Computed values

Within Stillinger-Weber (force field), Cd4TeS3 (space group P-43m) (+2.4% uniaxial strain along [111]) is found to have a volume of 27.3 Å³/atom.
As measured, SiC (R3m) has a volume of 10.33 Å³/atom (diffraction). SiC (silicon carbide) (space group #25) was studied in r²SCAN, where its volume equals 10.7 Å³/atom.
Within PBE+U, InCr2SbO6 (space group R3) is found to have a volume of 11.9 Å³/atom.
Li4NBr (space group #215) was studied in revPBE, where its volume equals 22.5 Å³/atom.